Simulation summary

CaHg2Cd2S5 (Imm2, no. 44); PBEsol; volume 26 Å³/atom
MgCu2GeTe3Se (Cm, no. 8); PET-OMat-S (machine-learned potential); lowest optical phonon at the zone centre (negative if imaginary) 46.04 cm⁻¹
alpha-PbO2 (Pbcn, no. 60), under uniaxial strain of -0.5% in the [100] direction; PBEsol (remark: without LO-TO splitting); top optical phonon 599 cm-1; vs experiment: unstrained PbO2 (P42/mnm): highest zone-centre phonon = 653 cm⁻¹ (Raman)
KNaCdO2 (C2/m, no. 12), cell parameters taken from RbNaCdO2; PBEsol (remark: without LO-TO splitting); top optical phonon 462 cm-1
Hf2MoC3 (C2/m); r2SCAN; volume 12 Å³/atom
NaICl6 (R-3, no. 148); PET-MAD-S 1.6+D3(BJ) (machine-learned potential); energy of formation -0.8 eV/atom
ZrPt2S2Se4 (P3m1, no. 156), [11-20]–[1-100] shear strain: +1.5%; rVV10 (remark: without LO-TO splitting); top optical phonon 299 cm-1
Ru2Ge3 (P-4c2, no. 116); optB88-vdW; calculated smallest direct gap 0.383 eV; vs experiment: band gap = 0.34 eV (high-temperature, thermal gap)